Simulation summary

AlSnMn [P4₂/mmc], on the lattice of MnGaAl / HSE06 (remark: doubtful; without LO-TO splitting) / highest phonon wavenumber at q = 0 (without LO–TO splitting) 344 cm⁻¹
zinc-blende BeSe [F-43m], +2.4% biaxial strain in the (111) plane, other dimensions held / CAM-B3LYP (remark: without LO-TO splitting) / highest phonon wavenumber at q = 0 (without LO–TO splitting) 492 cm⁻¹; vs experiment: BeSe (F-43m): highest zone-centre phonon 501 cm⁻¹ (film, Raman scattering)
InAu₃ [Pmmn], -0.75% biaxial strain in the (001) plane / r²SCAN (remark: without LO-TO splitting) / highest phonon wavenumber at q = 0 (without LO–TO splitting) 158 cm⁻¹
ordered Ta₀.₅Nb₀.₅Pt [C2/m], +1.6% biaxial strain in the (001) plane / r²SCAN (remark: without LO-TO splitting) / highest phonon wavenumber at q = 0 (without LO–TO splitting) 209 cm⁻¹
SrMg2Ti2O7 [Imm2], at 12 GPa / GGA-PBEsol (remark: without LO-TO splitting) / highest phonon wavenumber at q = 0 (without LO–TO splitting) 845 cm⁻¹
Hg5S4Te [I-4m2], on the lattice of Cd5S4Te / SevenNet-0 (machine-learned potential) (remark: without LO-TO splitting) / highest phonon wavenumber at q = 0 (without LO–TO splitting) 249 cm⁻¹
ZnAgGe [F4̄3m] / HSE06 (remark: without LO-TO splitting) / highest phonon wavenumber at q = 0 (without LO–TO splitting) 164 cm⁻¹
CoNiZn2 [P4/mmm] / HSE06 (remark: without LO-TO splitting) / highest phonon wavenumber at q = 0 (without LO–TO splitting) 281 cm⁻¹
VTiN [P4/nmm] / GGA-PBEsol (remark: without LO-TO splitting) / highest phonon wavenumber at q = 0 (without LO–TO splitting) 646 cm⁻¹
Sn7Si [R3m], -0.75% biaxial strain in the (11-20) plane / GGA-PBEsol (remark: without LO-TO splitting) / highest phonon wavenumber at q = 0 (without LO–TO splitting) 312 cm⁻¹
CuC₂NH₂Br [P1̄] / HSE06+D3(BJ) (remark: without LO-TO splitting) / highest phonon wavenumber at q = 0 (without LO–TO splitting) 3225 cm⁻¹
SrCu2Se2 [P-3m1] / GAM (remark: without LO-TO splitting) / highest phonon wavenumber at q = 0 (without LO–TO splitting) 169 cm⁻¹